Computed values

Formula; Space group; System; Theory; Remark; Result; measured
cubic PbCNi3; Pm-3m; keeping the MgCNi3 lattice; PBE; -; "density of states within about 0.2 eV of the Fermi energy 0.589 states/eV per atom; Hill shear modulus 65.50 GPa; Hill Young's modulus EH 181.3 GPa; elastic modulus C11 407.5 GPa; elastic modulus C12 187.9 GPa; elastic modulus C44 45.72 GPa"; -
tetragonal TiSr2N2Br2; I4/mmm; at a pressure of 20 GPa; PBE; -; calculated VBM–CBM gap 0.2 eV; -
rock-salt lead monoselenide; -; +2% equibiaxial strain in (001); revTPSS; without LO-TO splitting; maximum zone-center phonon frequency (no LO-TO splitting) 61 cm⁻¹; unstrained PbSe (Fm-3m): zone-centre TO phonon 44 cm⁻¹ (300 K)
tetragonal AlZn2V; P4/mmm; -2% equibiaxial strain in (100); PET-MAD-S 1.6 (machine-learned potential); -; lowest optical phonon frequency at Γ (imaginary shown as negative) 174.7 cm⁻¹; -
beta-quartz germanium(IV) oxide; P6222; -; r²SCANh; -; calculated direct gap Eg,dir 5.031 eV; GeO2 (rutile, P42/mnm): band gap 4.68 eV (10 K, optical absorption)
hexagonal Ge3Sn; P63mc; -; LDA; -; formation enthalpy 0.1 eV atom⁻¹; -
cubic ZnMg3O4; Pm-3m; -; SevenNet-l3i5 (machine-learned potential); -; V/N 10 A^3/atom; -
monoclinic PdCoGeSi; Pm; -; LDA; -; density of states within about 0.2 eV of the Fermi energy 0.295 states/eV per atom; -
trigonal Nb2W; P-3m1; +1% (0001) biaxial strain, out-of-plane dimension fixed; PBEsol; -; calculated VBM–CBM gap 0.0 eV; -
L12 Ir3Ta; -; -; PBE; without LO-TO splitting; maximum zone-center phonon frequency (no LO-TO splitting) 172 cm⁻¹; -
trigonal In2YN3; P-3m1; -; PBEsol; -; conduction-band effective mass 0.13 m_e; -
monoclinic MoTiN2O2; C2/m; -1% equibiaxial strain in (010); PBEsol; -; "lattice parameter a 12.56 angstrom; b 3.746 angstrom; unit-cell parameter c 6.527 angstrom; crystallographic density Dx 4.612 g cm⁻³; average nearest-neighbour interatomic distance 1.847 angstrom; min. O–1NN distance 1.797 angstrom"; -
orthorhombic SnCs2Br3I3; Fmm2; +2.25% equibiaxial strain in (001); PBE+D3(BJ); -; calculated direct gap Eg,dir 0.586 eV; unstrained SnCs2Br3I3 (cubic, Fm-3m): band gap 1.43 eV
monoclinic SnNiAg2; Pm; -; LDA; -; density of states within about 0.2 eV of the Fermi energy 0.411 states/eV per atom; -
CdCaCl4; -; ultrathin sheet, in-plane uniaxial ε = +1.5%, ⊥ shortest lattice translation; PBE; -; ionisation energy 8.0 eV; -
monoclinic SiSn; Cm; -1% equibiaxial strain in (001); PBE0; -; calculated direct gap Eg,dir 1.084 eV; -
Al5P3As2; Imm2; -; PBEsol; -; V/N 21 A^3/atom; -
monoclinic Ti5W2HfC8; C2/m; -; r2SCAN; -; V/N 10 A^3/atom; -
W2SnMoSe4Te4; Cm; -; rev-vdW-DF2; -; "min. Mo–1NN distance 2.579 angstrom; maximum first-shell Mo–neighbour separation r_max 2.975 angstrom"; -
orthorhombic TlCsBrF2; Imm2; uniaxial ε_[001] = +2%, ε⊥ = 0; PBE; -; calculated VBM–CBM gap 2.4 eV; -
orthorhombic GaInPSb; Pmm2; +1% equibiaxial strain in (001); r2SCAN; -; V/N 27 A^3/atom; -
orthorhombic AlInAsN; Pmm2; -1.5% equibiaxial strain in (001); PBE+D3; -; average Fermi velocity 7.202 10⁵ m/s; -
tetragonal Mn2OSe; P-4m2; -; rVV10+U; -; largest atomic spin magnetic moment 4.310 μB; -
hexagonal MoCuN2; P63/mmc; -; PET-OMat-S (machine-learned potential); without LO-TO splitting; maximum zone-center phonon frequency (no LO-TO splitting) 596 cm⁻¹; -